Calculated properties

r2SCAN predicts that Cu1 Nb1 Pt1 Zn1 (F4̄3m) (remark: metallic, and in good metals electrons carry most of the heat) has a Pugh's ductility index (B/G) of 6.40, a longitudinal sound velocity of 4.47 km s⁻¹, a shear-wave speed cs of 1.61 km s⁻¹, a Debye velocity of 1.83 km s⁻¹, a θD of 222 K and a κL,min of 0.71 W/(m·K).

r2SCAN predicts that cubic ytterbia has a Pugh's ductility index (B/G) of 2.26, a longitudinal sound velocity of 5.16 km s⁻¹, a shear-wave speed cs of 2.73 km s⁻¹, a Debye velocity of 3.05 km s⁻¹, a θD of 376 K and a κL,min of 1.0 W/(m·K). When it is measured, the longitudinal speed of sound is 5.098 km/s (Mn2O3 type, polycrystal, 298 K, resonance), the transverse speed of sound is 2.801 km/s (Mn2O3 type, polycrystal, 298 K, resonance) and the Debye temperature is 385 K (polycrystal, from elastic constants, sonic resonance Young's and shear moduli).

r2SCAN+rVV10 predicts that C2H8CdCl3N (P21/c) has a Pugh's ductility index (B/G) of 2.79, a longitudinal sound velocity of 3.24 km s⁻¹, a shear-wave speed cs of 1.59 km s⁻¹, a Debye velocity of 1.79 km s⁻¹, a θD of 232 K and a κL,min of 0.68 W/(m·K).

r2SCAN predicts that La3 Y2 (R3̄m) (remark: metallic, and in good metals electrons carry most of the heat) has a Pugh's ductility index (B/G) of 1.36, a longitudinal sound velocity of 3.20 km s⁻¹, a shear-wave speed cs of 1.95 km s⁻¹, a Debye velocity of 2.15 km s⁻¹, a θD of 194 K and a κL,min of 0.36 W/(m·K). When La0.60Y0.40 (alloy, dhcp, P63/mmc) is measured, the Debye temperature is 175 K.

r2SCAN gives YCu2AgP2 (P-3m1) (remark: metallic, and in good metals electrons carry most of the heat) a Pugh's ductility index (B/G) of 2.32, a longitudinal sound velocity of 4.95 km s⁻¹, a shear-wave speed cs of 2.59 km s⁻¹, a Debye velocity of 2.90 km s⁻¹, a θD of 339 K and a κL,min of 0.87 W/(m·K).

r2SCAN predicts that Ga3 Mg1 Pt4 Y2 (P4̄m2) (remark: metallic, and in good metals electrons carry most of the heat) has a Pugh's ductility index (B/G) of 3.39, a longitudinal sound velocity of 4.15 km s⁻¹, a shear-wave speed cs of 1.91 km s⁻¹, a Debye velocity of 2.15 km s⁻¹, a θD of 242 K and a κL,min of 0.63 W/(m·K).

r2SCAN predicts that Bi2 O7 Y2 (P2₁) has a Pugh's ductility index (B/G) of 2.14, a longitudinal sound velocity of 4.89 km s⁻¹, a shear-wave speed cs of 2.63 km s⁻¹, a Debye velocity of 2.93 km s⁻¹, a θD of 358 K and a κL,min of 0.95 W/(m·K).

r2SCAN predicts that Ag1 Ca1 Ge2 Pd1 (I4̄m2) (remark: metallic, and in good metals electrons carry most of the heat) has a Pugh's ductility index (B/G) of 2.78, a longitudinal sound velocity of 4.35 km s⁻¹, a shear-wave speed cs of 2.15 km s⁻¹, a Debye velocity of 2.41 km s⁻¹, a θD of 267 K and a κL,min of 0.66 W/(m·K).

r2SCAN predicts that Cu2 Ir1 Zn6 (P3̄m1) (remark: metallic, and in good metals electrons carry most of the heat) has a Pugh's ductility index (B/G) of 3.76, a longitudinal sound velocity of 4.21 km s⁻¹, a shear-wave speed cs of 1.87 km s⁻¹, a Debye velocity of 2.11 km s⁻¹, a θD of 265 K and a κL,min of 0.79 W/(m·K).

r2SCAN+U predicts that Ni1 O8 V3 Zn2 (C2) has a Pugh's ductility index (B/G) of 3.09, a longitudinal sound velocity of 7.05 km s⁻¹, a shear-wave speed cs of 3.35 km s⁻¹, a Debye velocity of 3.77 km s⁻¹, a θD of 513 K and a κL,min of 1.6 W/(m·K).

r2SCAN gives Ca2 La3 Pd2 (C2/m) (remark: metallic, and in good metals electrons carry most of the heat) a Pugh's ductility index (B/G) of 2.01, a longitudinal sound velocity of 3.21 km s⁻¹, a shear-wave speed cs of 1.75 km s⁻¹, a Debye velocity of 1.96 km s⁻¹, a θD of 184 K and a κL,min of 0.37 W/(m·K).

r2SCAN predicts that Al8 Gd1 Mn4 (I4/mmm) (remark: metallic, and in good metals electrons carry most of the heat) has a Pugh's ductility index (B/G) of 1.24, a longitudinal sound velocity of 6.48 km s⁻¹, a shear-wave speed cs of 4.04 km s⁻¹, a Debye velocity of 4.45 km s⁻¹, a θD of 529 K and a κL,min of 1.3 W/(m·K).

r2SCAN predicts that Ba3 Ga2 O6 (I4/mmm) has a Pugh's ductility index (B/G) of 2.19, a longitudinal sound velocity of 5.23 km s⁻¹, a shear-wave speed cs of 2.79 km s⁻¹, a Debye velocity of 3.11 km s⁻¹, a θD of 372 K and a κL,min of 0.97 W/(m·K).

r2SCAN+U gives Mg1 O4 V2 (Cm) a Pugh's ductility index (B/G) of 2.63, a longitudinal sound velocity of 8.01 km s⁻¹, a shear-wave speed cs of 4.03 km s⁻¹, a Debye velocity of 4.52 km s⁻¹, a θD of 611 K and a κL,min of 1.8 W/(m·K).

r2SCAN+rVV10 gives I1 O2 Pa1 (Cmcm) a Pugh's ductility index (B/G) of 1.68, a longitudinal sound velocity of 3.62 km s⁻¹, a shear-wave speed cs of 2.09 km s⁻¹, a Debye velocity of 2.32 km s⁻¹, a θD of 240 K and a κL,min of 0.53 W/(m·K).

r2SCAN+U gives Cu₃Mn₂F₁₂·12H₂O (P1̄) a Pugh's ductility index (B/G) of 2.27, a longitudinal sound velocity of 4.61 km s⁻¹, a shear-wave speed cs of 2.43 km s⁻¹, a Debye velocity of 2.72 km s⁻¹, a θD of 395 K and a κL,min of 1.3 W/(m·K).